DFT results

HSE06+D3 gives cyclohexasulfur (sulfur) (under an applied pressure of 0.5 GPa) a unit-cell parameter a of 10.76 Å, a cell length c of 4.368 Å, a D_calc of 2.188 g/cm^3, an average nearest-neighbor distance of 2.043 Å, a distance from sulfur to the closest atom in its first coordination shell of 2.043 Å and a longest S bond length in the first coordination shell of 2.043 Å. Experiment gives S (R-3) at ambient pressure a = 10.766, c = 4.225 Å (183 K, diffraction). Experiment gives S (epsilon rhombohedral (S6 rings), R-3) at ambient pressure a density of 2.14 g/cm³.
r²SCAN gives Ba4Pt2AuZn in P-6m2 (+0.8% biaxial strain in the (11-20) plane) a unit-cell parameter a of 4.687 Å, a cell length c of 16.89 Å, a D_calc of 6.257 g/cm^3, an average nearest-neighbor distance of 3.018 Å, a distance from gold to the closest atom in its first coordination shell of 2.695 Å and a longest Au bond length in the first coordination shell of 2.696 Å.